iron nickel telluride (FeNiTe₂) [#164], -2.4% biaxial strain in the (11-20) plane | PBEsol | mean density of states in a window of roughly ±0.2 eV centred on EF 0.914 states/eV per atom | average Fermi velocity 3.147 10⁵ m/s | energy difference ΔE with respect to the unstrained lattice 13.86 meV/atom | mean in-plane stress σ∥ (positive = tensile) -5.526 GPa
magnesium tin bromide (Mg₂SnBr₆), freestanding sheet | r2SCAN+rVV10 | electron affinity χ 3.22 eV
Ni2Ag3Cu2Ga [Pmmm], -1% biaxial strain in the (001) plane | PBE (remark: doubtful) | εzz (z normal to the (001) plane) 1.546 %
ordered Ga₀.₇₅Al₀.₂₅N [#6], +1% biaxial strain in the (001) plane | PET-OMat-S (machine-learned potential) | average volume per atom 11.6 Å³ per atom
ordered CuGa₀.₅Al₀.₅Se₂ [#82] | rSCAN | calculated E_gap 0.98 eV; vs observed: CuGa0.5Al0.5Se2 (alloy): band gap 2.21 eV (single crystal, 10 K, from A exciton series, wavelength-modulated reflectivity)
Al2O2Te [I4/mmm] | r2SCAN | average volume per atom 13.8 Å³ per atom
rutile GeO2 [P42/mnm], at 3 GPa | r2SCAN | harmonic mean of the directional hole effective masses 1.296 m_0
anatase titanium(IV) oxide [#141], -1% biaxial strain in the (110) plane | LDA (VWN) | electron effective mass m* 0.54 m_0; vs observed: unstrained TiO2 (anatase, I41/amd): electron mass 1 m_e (approximate)
niobium tungsten sulfide (NbW₃S₈) [#187], +2% uniaxial strain along [0001] | PBE+D3(BJ) | average volume per atom 18.0 Å³ per atom
tetragonal BaTiO3 [P4mm], at 8 GPa | r2SCAN0 | calculated smallest direct gap 4.504 eV; vs observed: BaTiO3 (P4mm) at ambient pressure: smallest direct gap 3.05 eV (298 K, optical absorption)
Cd₂PI [#156], +3% uniaxial strain along [11-20], other dimensions held | MACE-MPA-0 (machine-learned potential) | lowest Γ-point phonon frequency excluding acoustic modes (imaginary reported as negative) 30.57 cm-1
scandium aluminum bismuth oxide (Sc₂AlBiO₆) [#146] | SevenNet-0 (machine-learned potential) (remark: without LO-TO splitting) | highest phonon wavenumber at q = 0 (without LO–TO splitting) 625 cm-1
Au-Cu-In-Sn compound Au₂Cu₂In₃Sn [#25] | SevenNet-0 (machine-learned potential) | bulk modulus B0 65 GPa
stannite copper manganese tin sulfide, +2% biaxial strain in the (110) plane | PBEsol | net magnetic moment μ 0.61 Bohr magnetons per atom; vs observed: unstrained Cu2MnSnS4 (I-42m): saturation moment per atom 0.5875 μB (in a saturating field, 1.4 K, vibrating-sample magnetometry)
W-Pt-Al compound W₆PtAl [#200] | vdW-DF2 | mean density of states in a window of roughly ±0.2 eV centred on EF 0.453 states/eV per atom
ordered BiSbS₁.₅Te₁.₅ [#12] | LDA (remark: doubtful: the gap is so narrow that the bands may be crossed or inverted) | calculated smallest direct gap 0.030 eV